DFT results

- triclinic Na<sub>5</sub>H<sub>7</sub>Se<sub>4</sub>O<sub>18</sub> in P-1, -1.2% isotropic strain within the (010) plane: PET-OMat-S+D3(BJ) (machine-learned potential) volume 11.7 Å³ per atom [measured: unstrained Na5H7Se4O18 (P-1): volume = 11.94 Å³/atom (diffraction)]